Calculated properties

At the DFT-PBEsol level, orthorhombic GeIr (Pnma, No. 62) shows an average DOS within approximately ±0.4 eV of the Fermi level of 0.530 states/eV per atom, a G_VRH of 63.38 GPa, a polycrystalline Young's modulus (Hill) of 171.3 GPa, a Poisson's ratio νH in the Hill approximation of 0.351, a vL (polycrystal) of 4.402 km s⁻¹ and a speed of sound (shear waves, polycrystal) of 2.109 km s⁻¹.
At the DFT-PBEsol level, orthorhombic Fe3Re13 (Amm2, No. 38) (remark: doubtful) shows an average DOS within approximately ±0.4 eV of the Fermi level of 0.950 states/eV per atom and a max. atomic spin moment ms of 1.099 μ_B.
According to PBEsol+D3(BJ), monoclinic BrI2 (C2, No. 5) (uniaxial [100] strain of +0.5%) (remark: doubtful) has a hole effective mass (harmonic mean over directions) of 0.972 m_0.
At the DFT-PBEsol level, hexagonal AlIrZr (P-62m, No. 189) (in the ZrIrSn lattice) shows an average DOS within approximately ±0.2 eV of the Fermi level of 0.645 states/eV per atom.
According to SOGGA, tetragonal FeSnTe4Tl2 (I-42m, No. 121) (remark: doubtful: it includes the strain energy of another functional's geometry) has a formation energy per atom of -0.04 eV atom⁻¹.
According to DFT-r2SCAN, monoclinic Ag5In4Ni (C2/m, No. 12) (biaxial ε∥ = +1.2%, (001) plane) has an average DOS within approximately ±0.2 eV of the Fermi level of 0.419 states/eV per atom and an average in-plane stress (tensile positive) of 1.095 GPa.
According to DFT-r2SCAN, tetragonal B2Ir2Pb (I4/mmm, No. 139) has a formation energy per atom of 0.02 eV atom⁻¹.
At the DFT-r2SCAN level, CoIn2 (Fddd) shows a longest center-to-vertex distance in the Co coordination polyhedron of 2.750 Å.
At the DFT-HSE06 level, cubic GeW3 (Pm-3n, No. 223) shows an average DOS within approximately ±0.2 eV of the Fermi level of 0.361 states/eV per atom.
According to DFT-r2SCAN, orthorhombic CN3Ti4 (Cmmm, No. 65) (uniaxial [010] strain of -1.6%) has a cell parameter a of 6.050 Å, a b lattice parameter of 8.394 Å, a cell length c of 3.020 Å, a density ρ of 5.316 g/cm3, a ⟨dNN⟩ of 2.095 Å and a shortest Ti–neighbor distance in the first coordination shell of 2.086 Å.
According to DFT-PBEsol, ScPtCu2 (P4/mmm) has an average DOS within approximately ±0.2 eV of the Fermi level of 0.634 states/eV per atom, a Fermi velocity averaged over the Fermi surface of 4.215 10⁵ m/s, a G_VRH of 40.93 GPa, a polycrystalline Young's modulus (Hill) of 112.7 GPa, a C11 of 206.2 GPa and a C12 of 142.5 GPa.
At the DFT-PBEsol level, KGaSiS4 (I-4) shows a compression modulus of 25 GPa.
According to DFT (LDA), Pb2CdS2Se (C2/m) (remark: doubtful: it includes the strain energy of another functional's geometry) has a formation energy per atom of -0.53 eV atom⁻¹.
According to PBEsol+DMFT, cubic Mo2Ta (Fd-3m, No. 227) (in the TaV2 lattice) has a long-time d-shell moment in the paramagnet (maximum over sites) of 0.089 μ_B, a largest equal-time local magnetic moment of any d shell of 1.726 μ_B and a quasiparticle mass renormalisation of 1.057.
According to DFT-HSE06, orthorhombic CdCsSe3Y (Cmcm, No. 63) has a calculated electronic band gap of 3.13 eV. Measurements on it find an optical gap of 2.54 eV (for light along the 11.1 Å axis, at an unstated temperature, by optical absorption, on a single crystal).
According to r2SCAN+rVV10, monoclinic GeO2Sn (Pc, No. 7) (biaxial ε∥ = -0.5%, (010) plane) has a cell parameter a of 4.869 Å, a b lattice parameter of 5.471 Å, a cell length c of 5.132 Å, a density ρ of 5.428 g/cm3, a ⟨dNN⟩ of 1.960 Å and a shortest Ge–neighbor distance in the first coordination shell of 1.885 Å.
According to CAM-B3LYP, trigonal C6H16ClN (P31c, No. 159) (under 1.5 GPa pressure) has a calculated electronic band gap of 10.57 eV.
At the PET-OMat-S+D3(BJ) (machine-learned potential) level, orthorhombic F3GaH3N (Aem2, No. 39) (biaxial ε∥ = +1.5%, (010) plane) shows an average volume per atom of 9.4 Å³/atom. Experiment gives unstrained F3GaH3N (Aem2) a volume of 9.14 Å³/atom (diffraction).
At the PET-OMat-S (machine-learned potential) level, tetragonal MnNiRhTa (I-4m2, No. 119) (uniaxial [001] strain of +1.5%) shows a strain-induced change in total energy of 1.094 meV/atom and a uniaxial stress σ (positive in tension) of 1.615 GPa.
According to DFT-PBEsol, trigonal AcLi2NaP2 (P-3m1, No. 164) (uniaxial [0001] strain of +1.6%) has a lowest photon energy hν with α ≥ 10 μm⁻¹ of 1.401 eV, an optical reflectivity at a wavelength of 589 nm of 37.57 %, a real refractive index (589 nm) of 3.604, an extinction coefficient k at 589 nm of 1.376, a real refractive index (193 nm) of 1.057 and an extinction coefficient k at 193 nm of 2.266.
At the PET-OMAD-S (machine-learned potential) level, tetragonal Cu12InSn2 (I4/m, No. 87) shows a formation energy per atom of 0.01 eV atom⁻¹.
According to DFT (LDA), monoclinic C24H16S2 (P21/c, No. 14) (under 1 GPa pressure) has an electron effective mass m* of 2.07 m_0.
According to PET-OMat-S (machine-learned potential), SC16 AsGa (Pa-3, No. 205) has a compression modulus of 56 GPa. As measured, AsGa (F-43m) has a bulk modulus of 74.7 GPa.
At the DFT-HSE06 level, cubic CoPd2Sn (F-43m, No. 216) shows an average DOS within approximately ±0.2 eV of the Fermi level of 0.321 states/eV per atom, a spin polarisation near the Fermi level of -8.33 % and a max. atomic spin moment ms of 1.992 μ_B.
At the DFT-PBEsol level, Heusler Co2GaMn (Fm-3m, No. 225) shows a net magnetization of 1.02 Bohr magnetons per atom. In experiments on it, the saturation moment per atom is 1.01 μB (cubic Heusler).
At the vdW-DF2 level, NaTi2O4 (Imm2) shows a calculated electronic band gap of 0.00 eV.
According to SevenNet-l3i5 (machine-learned potential), ZnAl2S2TeSe (P1) has an average volume per atom of 24.9 Å³/atom.
According to PET-OMat-S (machine-learned potential), rhombohedral GeRh4Sc2Zn (R-3m, No. 166) has a C44 of 65.17 GPa, a Poisson's ratio νH in the Hill approximation of 0.309, a vL (polycrystal) of 5.359 km s⁻¹, a speed of sound (shear waves, polycrystal) of 2.817 km s⁻¹ and a Debye temperature derived from elastic moduli of 379.1 K.
At the PET-OMat-S (machine-learned potential) level, triclinic AuCuIn2Pd6 (P-1, No. 2) (biaxial ε∥ = -1.6%, (001) plane) shows a strain-induced change in total energy of 6.513 meV/atom and an average in-plane stress (tensile positive) of -4.183 GPa.
According to MS-PBEl, triclinic Ag2BiGaSe4 (P1, No. 1) (P1 ordering) has an average DOS within approximately ±0.4 eV of the Fermi level of 0.175 states/eV per atom.
At the PET-OMat-S (machine-learned potential) level, hexagonal Co4FePd (P6/mmm, No. 191) shows a C44 of 38.14 GPa, a Poisson's ratio νH in the Hill approximation of 0.336, a vL (polycrystal) of 5.328 km s⁻¹, a speed of sound (shear waves, polycrystal) of 2.648 km s⁻¹ and a Debye temperature derived from elastic moduli of 386.6 K.
According to DFT-r2SCAN, cubic Be3HgS4 (P-43m, No. 215) has a compression modulus of 86 GPa.